Cs2NaTbCl6 (Fm-3m) by PBEsol => net magnetization 0.6 Bohr magnetons per atom
VFe3 (Pm-3m) by MS-B86bl (remark: doubtful) => net magnetization 0.7 Bohr magnetons per atom
MnSn2 (I4/mcm), +2.4% uniaxial strain along [001], other dimensions held by PBEsol => net magnetization 0.7 Bohr magnetons per atom
WMnPd4 (P4/mmm) by AM05 (remark: not the ground state) => net magnetization 0.7 Bohr magnetons per atom
BaCrS2 (P4/nmm) by PBEsol => net magnetization 1.0 Bohr magnetons per atom
NbCo3Si2 (P4/mmm), on the lattice of NbCo3Ge2 by GAM => net magnetization 0.2 Bohr magnetons per atom
CoNi4Ru2Al4 (P3m1) by r2SCAN => net magnetization 0.3 Bohr magnetons per atom
L10 CoPt by LDA => net magnetization 1.0 Bohr magnetons per atom [experiment: net moment 1.2 μB/atom]
TiCo4Pt (F-43m) by LDA => net magnetization 0.8 Bohr magnetons per atom
RhCo3Ni2 (Amm2), +1.2% biaxial strain in the (001) plane by PBEsol => net magnetization 1.2 Bohr magnetons per atom
TaFe (Pm-3m), spins up-up-down-down by r2SCAN => net magnetization 0.0 Bohr magnetons per atom
ZnGd3O (R-3m) by LDA+U+SOC => net magnetization 0.0 Bohr magnetons per atom
CsCrSb2S7 (C2), spins up-up-down by PBEsol+U => net magnetization 0.1 Bohr magnetons per atom
Fe4Co6Pd5Pt (P-1) by r2SCAN => net magnetization 1.6 Bohr magnetons per atom
ScFe5 (P6/mmm), +1.5% shear strain between [1-100] and [11-20] by r2SCAN => net magnetization 2.0 Bohr magnetons per atom
LaIrCoO6 (P312), at 2 GPa by r2SCAN => net magnetization 0.3 Bohr magnetons per atom
Li5IrO4 (C2/m) by PBEsol+SOC => net magnetization 0.1 Bohr magnetons per atom
B20 manganese monogermanide, spins up-up-down-down by AM05 => net magnetization 0.0 Bohr magnetons per atom [experiment: MnGe (cubic B20 (FeSi type), P213): saturation moment per atom 1 μB (ceramic, high-field magnetisation)]
CrPt6Cu (Fm-3m) by LDA => net magnetization 0.2 Bohr magnetons per atom
MnCu4Al5 (P4/mmm) by MS-PBEl => net magnetization 0.1 Bohr magnetons per atom
Fe3CoSi4 (R3), +3.6% biaxial strain in the (0001) plane, other dimensions held by OFR2 => net magnetization 0.4 Bohr magnetons per atom
Cs2RhF5 (P4/mmm) by r2SCAN => net magnetization 0.0 Bohr magnetons per atom
hexagonal Fe3Ge by LDA => net magnetization 1.5 Bohr magnetons per atom [experiment: saturation moment per atom 1.637 μB (hexagonal DO19, 5 K, VSM magnetometry)]
FePd4Au (Pmmm), spins up-down-up-down by HSE06 => net magnetization 0.0 Bohr magnetons per atom
VTiSe3Te (Pm) by rev-vdW-DF2 => net magnetization 0.2 Bohr magnetons per atom
Mn3Ge (Pm-3m), +3% uniaxial strain along [001] by r2SCAN => net magnetization 2.3 Bohr magnetons per atom [experiment: unstrained Mn3Ge (D0_22, I4/mmm): saturation moment per atom 0.23 μB (298 K, composition Mn3.4Ge)]
Ni2AuZn (P4/mmm), at 7.5 GPa by r2SCAN => net magnetization 0.2 Bohr magnetons per atom
Sc4Mn2Fe2Si3Ge (Pm), +3% biaxial strain in the (010) plane by r2SCAN => net magnetization 1.0 Bohr magnetons per atom
MnFe4Pt3Ni4 (Pmmm) by WC => net magnetization 1.5 Bohr magnetons per atom
CaLaMn4Ge4 (P4/mmm) by HSE06 => net magnetization 1.7 Bohr magnetons per atom
L12 CrPt3, -1.5% biaxial strain in the (110) plane by PBEsol => net magnetization 0.7 Bohr magnetons per atom [experiment: unstrained CrPt3 (Cu3Au type, Pm-3m): saturation moment per atom 0.545 μB (0 K, ordered state)]
Cr2HfZr2S8 (C2/m) by r2SCAN => net magnetization 0.6 Bohr magnetons per atom